Calculated properties

| Crystal | Symmetry | Theory | Remark | Result | experiment |
|---|---|---|---|---|---|
| Rh8Zn | I4/mmm | DFT-r2SCAN | - | mean Bader effective charge Q_B of Rh -0.06 e; mean Bader effective charge Q_B of Zn 0.49 e | - |
| ScPt | Cmcm | DFT-r2SCAN | - | V_zz(Sc) 0.42 ×10²¹ V/m²; asymmetry parameter of the electric field gradient at Sc 0.85; unsigned quadrupole coupling constant (QCC) of Sc 2.24 MHz; highest NQR transition frequency for Sc 0.444 MHz | - |
| Cs2CdV2O6Cl2 | Cm | DFT-r2SCAN | - | B/G 1.57; longitudinal sound velocity 3.36 km/s; S-wave velocity V_S 1.97 km/s; mean sound speed 2.19 km/s; Debye temp. 235 K; theoretical minimum κ_L 0.53 W/mK | - |
| C6H5NO7PbS | P-1 | r²SCAN+rVV10 | - | n(Pb 6p) per atom summed over filled states 0.8; Pb 6p-band center vs. VBM (occupied states) -4.54 eV; n(C 2p) per atom summed over filled states 2.7; C 2p-band center vs. VBM (occupied states) -4.97 eV; n(O 2p) per atom summed over filled states 4.7; O 2p-band center vs. VBM (occupied states) -3.84 eV | - |
| Hf2Zr | Cmcm | DFT-r2SCAN | - | V_zz(Zr) 4.85 ×10²¹ V/m²; asymmetry parameter of the electric field gradient at Zr 0.13; unsigned quadrupole coupling constant (QCC) of Zr 20.6 MHz; highest NQR transition frequency for Zr 6.17 MHz | - |
| C10H7BrN2O2 | P-1 | DFT-HSE06 | - | calculated E_g^dir 2.25 eV; bandgap calculated with spin–orbit coupling (SOC) 2.24 eV | - |
| PdAu6Zn | I4/mmm | DFT-r2SCAN | - | C11 174 GPa; C12 154 GPa; C13 136 GPa; C33 159 GPa; C44 17.0 GPa; C66 49.3 GPa | - |
| ε-gallium(II) telluride | - | r²SCAN+rVV10 | - | nearest-neighbour Ga–Ga distance 2.43 Å; distance between the nearest gallium and tellurium atoms 2.67 Å | - |
| LaAg5F8 | I-4m2 | DFT-r2SCAN | - | band-gap shift per unit pressure -64.1 meV/GPa; calculated hydrostatic deformation potential of the gap (dE_g/dlnV) 4.71 eV; calculated derivative of the smallest direct gap with respect to ln V 4.36 eV; bulk modulus under hydrostatic loading 73.4 GPa | - |
| TiSb2 (titanium diantimonide) | I4/mcm | DFT-r2SCAN | - | interband part of Im ε(ω) at a photon energy of 0.5 eV 36; interband part of Im ε(ω) at a photon energy of 0.75 eV 28; interband part of Im ε(ω) at a photon energy of 1 eV 24; interband part of Im ε(ω) at a photon energy of 1.25 eV 27; interband part of Im ε(ω) at a photon energy of 1.5 eV 27; interband part of Im ε(ω) at a photon energy of 2 eV 33 | - |
| Bi12SnO20 | I23 | GW (G0W0 from r²SCAN) | - | calculated E_g^dir 4.15 eV; quasiparticle residue at the top of the valence band 0.76; quasiparticle renormalization factor Z at the CBM 0.82; bandgap calculated with spin–orbit coupling (SOC) 3.45 eV; calculated lowest direct energy gap with spin–orbit effects 3.77 eV | band gap 2.86 eV (powder, 295 K, diffuse reflectance) |
| Zr2TiZnC | P4/mmm | DFT-r2SCAN | - | n(C 2p) per atom summed over filled states 3.4; C 2p-band center vs. E_F (occupied states) -3.49 eV | - |
| LaHfFe10 | Pmmm | DFT-r2SCAN | - | plasma energy ħω_p 3.44 eV; r.m.s. Fermi speed 3.22 ×10⁵ m/s; electrical resistivity times electron MFP 16.6 ×10⁻¹⁶ Ω m²; ω_p,min 2.64 eV; Drude plasma energy (maximum over directions) 3.81 eV; product of resistivity and electron mean free path along the most favourable axis 13.3 ×10⁻¹⁶ Ω m² | - |
| Ca5Cu2Ag | I4/mcm | DFT-r2SCAN | - | L* 87; color coordinate a* 0.00; colour coordinate b* 6; chroma (C*_ab) 6 | - |
| K2Tl2OsO6 | C2/m | DFT-r2SCAN | - | conduction-band effective mass at 2° from the c axis 0.27 m0; electron mass in a direction 2° away from the perpendicular to the b–c plane 3.5 m0; electron m* (∥ b) 14 m0 | - |
| Na2Cr2AsS6 | C2/m | DFT-r2SCAN | - | distance between the nearest chromium and sulfur atoms 2.40 Å; distance between the nearest arsenic and sulfur atoms 2.46 Å; distance between the nearest sodium and sulfur atoms 2.86 Å | - |
| Cs2TlP | Imm2 | r²SCAN+rVV10 | - | P 3p-band center vs. VBM (occupied states) -1.12 eV | - |
| CH6N8O5 | P21/m | DFT-HSE06 | - | calculated E_g^dir 4.61 eV; bandgap calculated with spin–orbit coupling (SOC) 4.61 eV | - |
| Cs3EuF6 | R-3m | DFT-r2SCAN | - | magnetic moment 0.60 Bohr magnetons per atom | - |
| KTe3O6F | R-3 | DFT-r2SCAN | - | C15 2.6 GPa | - |
| Sc4C2AsS | P-6m2 | DFT-r2SCAN | - | unscreened intraband plasma energy 3.64 eV; minimum unscreened ħω_p over polarizations 0.25 eV; energy of the lowest-lying plasmon 19.08 eV; interband threshold energy E_ib 0.40 eV; solar absorptance α_s (opaque) 57 %; visible transmittance T_vis at a film thickness of 10 nm 35 % | - |
| BaTbPuO6 | P-31c | r²SCAN shifted to the HSE06 gap | 4f levels left out | lowest photon energy with direct absorption coefficient α_dir ≥ 1 μm⁻¹ 3.32 eV; calculated optical absorption onset relative to E_g 0.09 eV; lowest photon energy with direct absorption coefficient α_dir ≥ 10 μm⁻¹ 3.66 eV; direct optical absorption coefficient α at λ = 589 nm 0.00 per μm; ideal solar cell efficiency for a 0.5 μm thick absorber with direct absorption only 2.1 % | - |
| NpPt | Cmcm | DFT-r2SCAN | - | C11 133 GPa; C12 76.7 GPa; C13 94.0 GPa; C22 152 GPa; C23 93.2 GPa; C33 138 GPa | - |
| Li2Cr2O7·2H2O | Cc | DFT-r2SCAN | - | mean Bader effective charge Q_B of Li 0.91 e; mean Bader effective charge Q_B of Cr 2.19 e; mean Bader effective charge Q_B of O -0.97 e; mean Bader effective charge Q_B of H 0.63 e | - |